Computed values

ScCl$_3$ (#14), under 8 GPa pressure; rev-vdW-DF2; average volume per atom 18.9 A^3/atom; vs experimental value: ScCl3 (R-3) at ambient pressure: volume 26.11 Å³/atom (293 K, diffraction)
ordered HgS$_{0.5}$Te$_{0.5}$ (#160); r2SCAN; calculated density 7.575 g/cc; mean distance to the closest neighbouring atom 2.656 angstrom; lattice parameter a 4.422 angstrom; c 65.33 angstrom; mean Hg-site bond distance (CN = 4) 2.718 angstrom
3C-BaRuO$_3$; MS-B86bl; N(E) within ~0.2 eV of E$_F$ 0.319 states/eV per atom; spin polarization P close to the Fermi level -41.31 %; max. atomic spin moment m$_s$ 1.368 μ_B
C$_{10}$H$_{18}$Br$_2$N$_4$S$_2$Sn (#2), under 0.5 GPa pressure; r2SCAN+D3(BJ); maximum distance from C to its first-shell neighbors 1.349 angstrom; change in cell volume -3.853 %
MnCu$_4$Hg$_5$ (#123); PET-OMat-S (machine-learned potential); ΔE$_f$ 0.21 eV per atom
AgSc$_2$AsSe$_2$ (#119); PBEsol; ΔE$_f$ -0.89 eV per atom
BaCaMnO4 (I4mm), +1.5% uniaxial strain along [001]; PBEsol+U; max. atomic spin moment m$_s$ 2.964 μ_B
CoAg6 (R-3m); r2SCAN (remark: doubtful: it includes the strain energy of another functional's geometry); ΔE$_f$ 0.15 eV per atom
Sr$_2$La$_2$CuAgO$_8$ (#38); BEEF-vdW; N(E) within ~0.4 eV of E$_F$ 0.241 states/eV per atom
CdZn$_3$Se$_3$Te (#160); PBEsol; average volume per atom 25.1 A^3/atom
CrF$_3$ (#221); PBEsol; average volume per atom 8.7 A^3/atom
ReMo$_3$O$_{12}$ (#229); PBEsol (remark: without LO-TO splitting); highest phonon wavenumber at q = 0 (without LO–TO splitting) 959 cm-1